DFT results

compound & symmetry & system & method & remark & result & lab value \\
\hline
Na$_3$K$_3$O$_2$S & Cm, No. 8 & - & GGA-PBEsol & doubtful & average ε$_∞$ 3.502; mean long-wavelength refractive index 1.871 & - \\
ScAgTe2 & P-3m1 & - & WC & doubtful: the gap is so narrow that the bands may be crossed or inverted & calculated VBM–CBM gap 0.14 eV & - \\
NiRhTi$_2$ & P4/mmm, No. 123 & - & r²SCAN & - & electronic DOS in a window of about ±0.2 eV centered on the Fermi energy 1.113 states/eV per atom; average v$_F$ 2.784 10⁵ m/s; G$_{Hill}$ 48.49 GPa; E$_{VRH}$ 134.1 GPa; C$_{11}$ 251.0 GPa; C$_{12}$ 152.8 GPa & - \\
Ga$_2$Te$_5$ & I4/m, No. 87 & - & r²SCAN & doubtful: two programs disagree under PBEsol & lattice thermal conductivity perpendicular to the c axis at 300 K 2.170 W m⁻¹ K⁻¹ & - \\
Ge$_7$S$_5$Se$_2$ & R$\bar{3}$m, No. 166 & - & r²SCAN & - & cell volume per atom 20.3 Å3/atom & - \\
Ga$_7$AsSb$_6$ & R3m, No. 160 & - & MS1 & doubtful: it includes the strain energy of another functional's geometry & heat of formation -0.16 eV atom⁻¹ & - \\
Al$_4$GaN$_3$As$_2$ & R3m, No. 160 & - & HSE & - & electronic DOS in a window of about ±0.2 eV centered on the Fermi energy 0.120 states/eV per atom & - \\
Al$_2$AsSb & P$\bar{4}$m2, No. 115 & biaxially strained by +2.4% in the (001) plane & GGA-PBEsol & - & cell volume per atom 26.6 Å3/atom & - \\
Ga2Al2N3P & P3m1 & - & GGA-PBEsol & - & cell volume per atom 12.8 Å3/atom & - \\
La2Zn2AsSbO2 & P4mm & - & PET-MAD-S 1.6 (machine-learned potential) & - & cell volume per atom 20.2 Å3/atom & - \\
AlMgBa & I4/mmm, No. 139 & - & HSEsol & - & C$_{33}$ 40.10 GPa; C$_{44}$ 11.35 GPa; Poisson's ratio (Voigt–Reuss–Hill average) 0.259; longitudinal acoustic velocity (polycrystalline average) 3.801 km/s; transverse elastic wave velocity in the polycrystal 2.169 km/s; Debye temperature from elastic constants 228.1 K & - \\
SnTiO$_4$ & I$\bar{4}$m2, No. 119 & - & r²SCAN & - & heat of formation -2.56 eV atom⁻¹ & - \\
NiV$_4$ & C2/m, No. 12 & biaxially strained by +1.5% in the (001) plane & r²SCAN & - & lattice parameter a 12.17 Å; b-axis length 4.346 Å; cell length c 2.431 Å; D$_{calc}$ 6.831 g/cm³; average nearest-neighbor distance 2.431 Å; shortest Ni nearest-neighbour distance 2.431 Å & - \\
YAgS2 & P3m1 & - & GGA-PBEsol & - & hole effective mass m$_h$* harmonically averaged over directions 0.557 m_e; G$_{Hill}$ 19.26 GPa; E$_{VRH}$ 53.08 GPa; C$_{11}$ 116.7 GPa; C$_{12}$ 52.94 GPa & - \\
YAcNa$_2$Se$_4$ & P2/m, No. 10 & - & HSE & - & calculated VBM–CBM gap 2.92 eV & - \\
β-GaSe & P63/mmc & at 0.5 GPa & DSH & - & calculated minimum vertical band gap 2.254 eV & GaSe (P63/mmc) at ambient pressure: smallest direct gap 1.97 eV (powder, diffuse reflectance) \\